DFT results

When Sn2InCu6Rh3 in #12 (+1.5% shear strain between [010] and [100]) is calculated with DFT (PBEsol), the mean density of states in a window of roughly ±0.4 eV centred on EF is 0.367 states/eV per atom, the strain energy is 0.725 meV/atom and the shear stress σs is 1.105 GPa.
We ran WC on Ta2LuYO8 in #5 (remark: doubtful: it includes the strain energy of another functional's geometry) and found that its E_f is -3.4 eV per atom.
When TiW in #227 is calculated with DFT (LDA) (remark: doubtful), the mean Fermi velocity ⟨vF⟩ is 4.245 10⁵ m/s.
We ran vdW-DF3-opt1 on MoNb2Zr in #123 and found that its mean atomic volume is 18 Å³ per atom.
When In3PdRh2Mg3 in #189 is calculated with HISS, the theoretical electronic band gap is 0.0 eV.
We ran DFT (LDA) on PdCuZnAl in F-43m and found that its E_f is -0.5 eV per atom.
When Si2CGe in Pmn21 is calculated with BEEF-vdW, the mean density of states in a window of roughly ±0.2 eV centred on EF is 0.175 states/eV per atom.
When orthorhombic FeTe2 is calculated with DFT (PBEsol), the mean atomic volume is 20 Å³ per atom. Experiment gives it a volume of 21.44 Å³/atom (diffraction).
We ran MS-B86bl on NiIrW2 in #25 and found that its mean density of states in a window of roughly ±0.2 eV centred on EF is 0.629 states/eV per atom and its mean Fermi velocity ⟨vF⟩ is 4.315 10⁵ m/s.
We ran DFT (r2SCAN) on GaSiSb in P-3m1 and found that its mean density of states in a window of roughly ±0.2 eV centred on EF is 0.033 states/eV per atom.
When BaSbO3 in R3 is calculated with DFT (PBEsol), the E_f is -2.0 eV per atom.
We ran DFT (r2SCAN) on W2GaC in P63/mmc (at 4.5 GPa) and found that its mean atomic volume is 13 Å³ per atom.
We ran DFT (r2SCAN) on antiperovskite SnSr3O in #221 and found that its length of lattice vector a is 5.146 Å, its mass density is 4.844 g/cc and its average nearest-neighbor distance is 2.786 Å. Experiment gives SnSr3O (Pm-3m) a = 5.139 Å (cubic antiperovskite, single crystal, literature diffraction value) and a density of 4.78 g/cm³ (perovskite type).
When AgLi2PS4 in #121 is calculated with optB88-vdW, the electron effective mass m* is 0.30 m_0.
When wurtzite-stannite ZnCu2SiS4 (at 2.5 GPa) is calculated with DFT (r2SCAN), the distance from copper to the furthest atom in its first coordination sphere is 2.281 Å and the dilatation ΔV/V is -2.659 %.
We ran PBEsol+DMFT on CuZn2Fe in #123 and found that its largest persistent d-electron local moment in the paramagnet is 1.879 μ_B and its maximum short-time (τ = 0) d-shell moment is 2.317 μ_B.
We ran DFT (PBEsol) on LuTaO4 in Cmcm and found that its static εr is 10. As measured, LuTaO4 (M'-type fergusonite, P2/a, P2/c) has a static permittivity of 16.2 (ceramic, 300 K, infrared reflectivity fit).
When AuInSb2 in #25 is calculated with PET-OMAD-S (machine-learned potential) (remark: doubtful: the cells may differ in a second way, such as a distortion that only some of them made, so their differences needn't come from the stated change), the lowest q = 0 optical phonon frequency ν_opt (minus sign if imaginary) is 38.12 1/cm.
We ran DFT (PBEsol) on Cd3MgSe2S2 in #35 and found that its harmonic mean of the directional hole effective masses is 0.331 m_0, its ω_max(Γ) of the simulation cell is 326.8 1/cm, its energy relative to the composition-weighted average of MgCd3S4 and MgCd3Se4 in their P-43m forms is 5.861 meV/atom, its polycrystalline shear modulus in the Voigt-Reuss-Hill approximation is 16.22 GPa, its Young's modulus E in the Hill approximation is 44.32 GPa and its ν (Hill average) is 0.366.
We ran DFT (LDA) on Sn4N in Cmmm and found that its lowest q = 0 optical phonon frequency ν_opt (minus sign if imaginary) is -203.8 1/cm.
We ran DFT (r2SCAN) on SnAgAuPd2 in #156 and found that its E_f is -0.2 eV per atom.
We ran vdW-DF2 on CdFe2SiP in I4mm and found that its mean density of states in a window of roughly ±0.2 eV centred on EF is 0.917 states/eV per atom.
When CsBC in P63/mmc is calculated with DFT (PBEsol) (remark: doubtful), the n at 589 nm is 2.979 and the n at 193 nm is 2.454.
When Ag2POF5 in #44 is calculated with SG4 (remark: doubtful), the harmonic mean of the directional hole effective masses is 8.690 m_0.
We ran DFT (PBEsol) on Ag3CrSe4 in #215 and found that its mean atomic volume is 28 Å³ per atom.
When VClBr3 in #31 (at 3 GPa) is calculated with LDA+U, the highest spin moment of any atom is 1.069 μ_B.
When AlPd2Mg in #225 is calculated with WC (remark: doubtful), the mean Fermi velocity ⟨vF⟩ is 9.388 10⁵ m/s.
We ran PET-OMat-S (machine-learned potential) on GaAl2In3Sb6 in #12 and found that its polycrystalline shear modulus in the Voigt-Reuss-Hill approximation is 10.57 GPa, its Young's modulus E in the Hill approximation is 29.58 GPa, its ν (Hill average) is 0.400, its polycrystalline longitudinal sound velocity is 3.181 km s⁻¹, its aggregate shear-wave velocity VS is 1.301 km s⁻¹ and its elastic-constant Debye temperature TD is 146.9 K.
We ran DFT (r2SCAN) on TiSi3C4 in Amm2 (-1% biaxial strain in the (001) plane) and found that its distance from carbon to the furthest atom in its first coordination sphere is 2.008 Å and its out-of-plane strain ε⊥ for the (001) orientation is 0.838 %.
We ran MEAM (force field) on MoPt2-type VPt2 in Immm (+2% biaxial strain in the (001) plane) and found that its strain energy is 14.60 meV/atom and its direction-averaged in-plane stress σip (positive for tension) is 8.168 GPa.
When Rh2W in #71 is calculated with DFT (r2SCAN), the mean atomic volume is 14 Å³ per atom.
We ran hybrid DFT (HSE06) on CsIn2ClBr2 in I4/mmm and found that its electron effective mass m* is 0.74 m_0.